With GGA-PBEsol, we obtain for SnSiS$_2$Se$_2$ (No. 5) a lattice constant a of 8.158 Å, a lattice constant b of 9.449 Å, a lattice constant c of 5.693 Å and a β of the conventional cell of 133.8 °. With GGA-PBE, we obtain for neutral Sn$_{\mathrm{Hf}}$ (8-fold site) in SnHf$_2$SiO$_8$ (No. 119) (24-atom supercell, elemental reference states) (remark: doubtful) a defect formation energy of 6.59 eV. With DFT-LDA, we obtain for P$_{\mathrm{Se}}$ in MoSSe (No. 187) (site fraction 1/8) (remark: doubtful: it includes the strain energy of another functional's geometry) a substitution energy of 1.29 eV. With GGA-PBE, we obtain for the C54-TiSi$_2$(001) surface (t$_{film}$ = 8.6 Å) a surface energy of 1.92 J/m2. With SevenNet-l3i5 (machine-learned potential), we obtain for VTaMoNbS$_8$ (No. 47) (remark: doubtful: the cell and its end members may not have kept one structure) an energy of mixing from NbMoV2S8 and NbMoTa2S8 in the Pmmm structure of -10.36 meV/atom. With HSE, we obtain for the (11-20) surface of CaMg2Bi2 (P-3m1) (9.6 Å film) a calculated band gap of 1.06 eV. Calculations on Ag$_{\mathrm{Ir}}$ (next to 3 Ga and 6 Th) in GaIrTh (No. 157) (site fraction 1/9) with r2SCAN+SOC yield a density of states within about 0.4 eV of the Fermi level of 0.569 states/eV per atom. Experimentally, SnSe2 (P-3m1) has a volume of 25.74 Å³/atom (diffraction). With MACE-MPA-0+D3(BJ) (machine-learned potential), we obtain for 1T-SnSe2 (P-3m1) a volume of 25.8 Å³/atom. Calculations on Al$_2$B$_3$P$_5$ (No. 8) with PET-OMat-S (machine-learned potential) yield a volume of 15.0 Å³/atom. With GGA-PBE, we obtain for neutral S$_{\mathrm{Pb}}$ (site 2 of 6) in Pb$_6$SSe$_3$Te$_2$ (No. 6) (24-site supercell) a calculated widest gap near the Fermi level of 0.266 eV and a calculated gap between filled and empty levels of 0.266 eV. With SevenNet-0 (machine-learned potential), we obtain for the (11-20) surface of anti-CdI2-type Ti2O (P-3m1) (7.4 Å film) a surface energy of 1.60 J/m2. With MS2, we obtain for C$_{\mathrm{N}}$ (site 4 of 4) in Ge$_2$SiN$_4$ (No. 160) (C doping level: 12.5%) a calculated gap between filled and empty levels of 0.000 eV. Calculations on the CaB$_6$(110) surface (No. 221) (t$_{film}$ = 8.8 Å) with r²SCAN yield a surface energy of 3.14 J/m2. In the lab, Sr (Fm-3m) shows a volume of 56.32 Å³/atom (diffraction). Calculations on bcc Sr with PBE+D3 yield a volume of 52.9 Å³/atom. Calculations on neutral V$_{\mathrm{Si}}$ in Pb$_3$Si$_2$C (No. 119) (30-site supercell) with GGA-PBE yield a density of states within about 0.4 eV of the Fermi level of 0.274 states/eV per atom. With PBE+D3, we obtain for the Al$_3$GaAs$_4$(11-20) surface (No. 160) (t$_{film}$ = 10.0 Å) an electron affinity of 4.34 eV. With DFT-LDA, we obtain for a sheet of In$_4$Te$_2$SeS (No. 8) (number of layers: 2) (remark: doubtful) an ionization energy of 5.22 eV. Calculations on Ta$_{\mathrm{Nb}}$ (site 1 of 2) in Nb$_4$Hf$_2$C$_5$ (No. 5) (site fraction 1/12) with GGA-PBE yield a lattice constant a of 5.577 Å, a lattice constant b of 9.564 Å, a lattice constant c of 5.568 Å, a mean distance from the doped site to its 5 nearest neighbours of 2.219 Å and a change in volume per atom of -0.036 %. With DFT-LDA, we obtain for a (111) film of Sc (approx. thickness 8 Å, Zr instead of the outermost Sc) a work function of 4.60 eV. Calculations on Cd₃SSeTe (Cm) with Stillinger-Weber (force field) yield a shear modulus (Hill average) of 28.69 GPa, a Young's modulus (Hill average) of 72.51 GPa, a Poisson's ratio (Hill average) of 0.264, a longitudinal speed of sound in a polycrystal of 4.006 km/s, a transverse speed of sound in a polycrystal of 2.269 km/s and an elastic Debye temperature of 245.6 K. Calculations on CuAu-ordered AlGaN$_2$ (No. 115) with WC yield a calculated band gap of 2.67 eV. With GGA-PBE, we obtain for a sheet of MoTe$_2$ a density of states within about 0.4 eV of the Fermi level of 0.302 states/eV per atom. Calculations on the zincblende ZnS(110) surface (t$_{film}$ = 11.4 Å) with r2SCAN+D4 (remark: doubtful: it includes the strain energy of another functional's geometry) yield a surface energy of 0.66 J/m2. With GGA-PBE, we obtain for the CsCl-type CsI(110) surface (No. 221) (t$_{film}$ = 6.6 Å) a mean distance to the nearest neighbour of 3.934 Å, a distance between the film's outermost nuclei of 3.279 Å and a shortest distance between two atoms of 3.934 Å.